Ga5AlAs4Sb2 (P3m1) by HSE06 hybrid DFT -> calculated energy gap 0.38 eV
Ca2SiAl (Cmcm, No. 63) by DFT (PBEsol) -> heat of formation -0.39 eV atom⁻¹
Cu2NaPSe2S2 (Fmm2, No. 42) by r2SCAN meta-GGA -> heat of formation -0.51 eV atom⁻¹
YHf2Rh3 (P4/mmm) by r2SCAN meta-GGA -> D(E) averaged from about 0.2 eV below to about 0.2 eV above E_F 0.730 states/eV per atom, isotropically averaged Drude plasma energy 4.483 eV, Drude ħω_p (ab-plane component) 4.791 eV, Drude plasma frequency for light polarized along c 3.792 eV, direction-averaged resistivity scaling figure of merit (ρ_0λ) 11.66 10⁻¹⁶ Ω m², basal-plane ρλ 10.57 10⁻¹⁶ Ω m²
Ni2Al (I4/mmm), on the lattice of Pt2Al by r2SCAN meta-GGA -> nearest-neighbor distance averaged over all atoms 2.650 angstrom, mean Ni-site bond distance (CN = 13) 2.819 angstrom
SrMg4AsP7 (P1) by optB88-vdW (remark: doubtful: it includes the strain energy of another functional's geometry) -> mixing energy relative to Sr5AsP7 and Mg5AsP7 in the Cm structure 7.44 meV/atom
BaZnOS (P63mc) by DFT (PBEsol) -> mean atomic volume 20.8 Å³ per atom; vs lab value: BaZnOS (Cmcm): volume = 19.47 Å³/atom (240 K, diffraction)
CoNiCu2 (I-4m2) by MACE-MPA-0 (machine-learned potential) (remark: without LO-TO splitting) -> highest optical phonon frequency at Γ 244 cm-1